Simulation summary

* SnCdSe2 (space group P4/mmm), -2.4% uniaxial strain along [001]: DFT-r2SCAN mean ε_trans 0.436 %
* Ga3AlO6 (space group Cm, no. 8), under biaxial strain of +1.5% in the (001) plane: DFT (LDA) calculated min. direct gap 2.603 eV; vs measured: Al0.5Ga1.5O3 (alloy, monoclinic beta, C2/m): band gap 5.15 eV (film, XPS energy loss onset)
* Na3HF2 (space group C2/m), +1.6% uniaxial strain along [100]: DFT-PBE strain energy 0.580 meV atom⁻¹, uniaxial stress (tension positive) 0.923 GPa
* ZrFeC4 (space group I4/mmm, no. 139): DFT-PBE unit cell dimension a 7.117 Å, unit-cell edge length c 8.497 Å
* Ga2AlAs3 (space group P3m1, no. 156), under biaxial strain of -1.5% in the (0001) plane: GFN1-xTB (tight binding) strain energy 4.065 meV atom⁻¹, average in-plane stress (σxx + σyy)/2 (tensile > 0) -1.948 GPa
* TaReSe4, two-dimensional (2D) nanosheet: DFT (LDA) E_vac − E_VBM 5.49 eV
* MnCoPd3Ni3 (space group P-4m2, no. 115), under biaxial strain of -2% in the (001) plane: DFT-r2SCAN density of states within about 0.2 eV of the Fermi energy 0.669 states/eV per atom, spin polarisation of the electronic states near the Fermi level -59.91 %, maximum spin magnetic moment on a single atom 3.997 Bohr magnetons, strain energy 9.217 meV atom⁻¹, average in-plane stress (σxx + σyy)/2 (tensile > 0) -5.930 GPa
* SrCaNCl (space group R3m, no. 160): DFT-PBE c33 95.89 GPa, c44 26.83 GPa
* Ru3NiPt2Al6 (space group Cmmm): DFT-r2SCAN density of states within about 0.4 eV of the Fermi energy 0.265 states/eV per atom
* BaCdBiF (space group P4/nmm), -2% uniaxial strain along [001]: DFT-r2SCAN atomic volume 26.7 Å3/atom
* MnCl2 (manganese chloride) (space group P-3m1, no. 164), in the unit cell of NiCl2: DFT (LDA) (remark: without LO-TO splitting) maximum zone-center phonon frequency (no LO-TO splitting) 306 1/cm; vs measured: unstrained MnCl2 (R-3m): highest zone-centre phonon 234.5 cm⁻¹ (298 K, A1g mode, Raman)
* BaSnO2 (space group P4mm): r²SCAN+rVV10 electron effective mass m* 0.34 mₑ